Simulation summary

SnVS2Se2 (P-3m1) by rVV10 => magnetic moment 0.2 μB per atom
InTe (Fm-3m, #225), +2.4% uniaxial strain along [111] by DFT-r2SCAN => calculated energy gap 0.0 eV; vs lab value: unstrained InTe (tetragonal TlSe-type, I4/mcm): band gap 0.4 eV (77 K, scanning tunnelling spectroscopy)
MoTe2 (C2/m, #12) by PET-MAD-S 1.6 (machine-learned potential) (remark: doubtful: it includes the strain energy of another functional's geometry) => enthalpy of formation -0.3 eV per atom; vs lab value: MoTe2 (P21/m): formation enthalpy -84 kJ/mol (powder, 298.15 K, quoted from O'Hare and Hope)
Mg2SnSiN4 (I-42m, #121), at 1.5 GPa by DFT-PBEsol => atomic volume 12 Å³/atom
Nb2Ru3Sn2 (R3m, #160) by DFT-PBEsol => atomic volume 17 Å³/atom
FeCo3 (Pmmn, #59), at 7.5 GPa by PBEsol+DMFT => largest long-lived d-shell local moment in the paramagnetic state 1.288 Bohr magnetons, largest instantaneous d-shell moment m_inst 2.145 Bohr magnetons, effective mass enhancement 1.999
Co3Ni4 (I4/mmm, #139), at 4 GPa by PET-OMat-S (machine-learned potential) => atomic volume 11 Å³/atom
Ba2CaNbS6 (C2/m, #12), at 4 GPa by optPBE-vdW => calculated energy gap 0.0 eV
NaKIn2O2 (Cm, #8) by DFT-PBEsol => enthalpy of formation -1.1 eV per atom
Y2CoCrO6 (R-3) by DFT-PBEsol => calculated energy gap 0.5 eV
Mg2SnTe4 (I-42m, #121) by DFT-HSE06 => elastic constant C33 31.61 GPa, elastic constant C44 16.84 GPa, Hill-averaged Poisson ratio 0.282, polycrystalline longitudinal elastic wave velocity vl 2.786 km/s, isotropic aggregate VS 1.535 km/s, Debye temperature ΘD from the average sound velocity 153.5 K
NaLuRhSb (P-42m, #111) by DFT-r2SCAN => ρ 8.472 g/cm³, mean NN distance 2.915 Å, cell parameter a 6.197 Å, unit-cell parameter c 8.630 Å
Ag4InGaB2S8 (C2, #5) by AM05 => reciprocal of the direction-averaged inverse hole effective mass 0.864 mₑ
Mg4GaPb5 (P4/mmm) by SevenNet-0 (machine-learned potential) => atomic volume 27 Å³/atom
Ti8FeCo3In4 (P1), at 12 GPa by r2SCAN+rVV10 => density of states N(E) averaged over approximately EF ± 0.4 eV 0.812 states/eV per atom
TiNbGe2Si2 (C2, #5) by DFT-PBEsol => atomic volume 15 Å³/atom